First-principles data

PtNiHf (P4/nmm)
functional: r2SCAN
volume: 16.1 Å³ per atom

SnLa5 (C2/m)
functional: r2SCAN
volume: 33.7 Å³ per atom

Mg6PtSn2 (Immm)
functional: r2SCAN
volume: 24.0 Å³ per atom

C7H13O8N (P1)
functional: r²SCAN+rVV10
volume: 8.4 Å³ per atom
measured: volume = 8.84 Å³/atom (293 K, diffraction)

Zn5La (Cmmm)
functional: r2SCAN
volume: 19.0 Å³ per atom
measured: Zn5La (P6/mmm): volume = 18.36 Å³/atom (296 K, diffraction)

La5Ir2Sn2 (Cmce)
functional: r2SCAN
volume: 29.8 Å³ per atom

SnZn2Hf (P4/mmm)
functional: r2SCAN
volume: 17.8 Å³ per atom

Ac2AsH3 (C2/m)
functional: r2SCAN
volume: 19.4 Å³ per atom

Mg8PdZn3 (P2)
functional: r2SCAN
volume: 19.1 Å³ per atom

PdTaTi3 (C2/m)
functional: r2SCAN
volume: 16.6 Å³ per atom

Ti3CoTe6 (R-3)
functional: r2SCAN
volume: 24.8 Å³ per atom

Ba4GeSeBr2 (P2/m)
functional: r²SCAN+rVV10
volume: 38.2 Å³ per atom

Ni2Ti5 (C2/c)
functional: r2SCAN
volume: 15.3 Å³ per atom

Rb6Mn2CrCl12 (I4/mmm)
functional: r²SCAN+U+rVV10
volume: 28.7 Å³ per atom

RbGaSn2F8 (P-1)
functional: r²SCAN+rVV10
volume: 15.9 Å³ per atom

SnCaSr2N (P4/mmm)
functional: r²SCAN+rVV10
volume: 26.6 Å³ per atom

C4H14Br4N2Sn (P21/c)
functional: r²SCAN+rVV10
volume: 12.5 Å³ per atom
measured: volume = 13.13 Å³/atom (298 K, diffraction)

NpSm3K3S8 (R-3m)
functional: r²SCAN+rVV10
volume: 28.2 Å³ per atom

Ru3HfB (Pm-3m)
functional: r2SCAN
volume: 13.7 Å³ per atom

VNb2S4 (C2/m)
functional: r2SCAN
volume: 17.4 Å³ per atom

Al5Co4Ti (P4/mmm)
functional: r2SCAN
volume: 12.3 Å³ per atom

Bi2Au6Ba (Immm)
functional: r²SCAN+rVV10
volume: 24.6 Å³ per atom

Ti2MnPdPt2Al2 (P-4m2)
functional: r2SCAN
volume: 14.8 Å³ per atom

Pd12Cr3Mg (P4/mmm)
functional: r2SCAN
volume: 14.9 Å³ per atom

In3ZnSr6 (P21/m)
functional: r2SCAN
volume: 35.4 Å³ per atom

Li6AgBr8 (Fm-3m)
functional: r2SCAN
volume: 22.1 Å³ per atom

Ni7Zr3P4 (C2/m)
functional: r2SCAN
volume: 12.8 Å³ per atom

K2CuSe2O8 (P-1)
functional: r²SCAN+U
volume: 17.8 Å³ per atom

UY3S6 (P21/m)
functional: r2SCAN
volume: 23.6 Å³ per atom

MnTmKTe3 (Cmcm)
functional: r²SCAN+rVV10
volume: 32.2 Å³ per atom

Y3ScCu4 (P4/mmm)
functional: r2SCAN
volume: 19.8 Å³ per atom

ScRuSn2 (I4/mmm)
functional: r2SCAN
volume: 20.5 Å³ per atom